Q: What does r2SCAN give for Si5Sn (space group No. 119)?
A: The cell volume per atom is 22 Å³ per atom.

Q: What does r2SCAN give for Mo2NbW (space group No. 225)?
A: The bulk modulus B0 is 262 GPa.

Q: What does r2SCAN give for kotulskite (PdTe) (space group P63/mmc) (+1.5% biaxial strain in the (0001) plane)?
A: The cell volume per atom is 22 Å³ per atom.
In the lab, unstrained PdTe (P63/mmc) shows a volume of 21.17 Å³/atom (diffraction).

Q: What does HSE06@PBE give for rhombohedral sodium azide (+0.8% biaxial strain in the (0001) plane)?
A: The calculated VBM–CBM gap is 5.3 eV.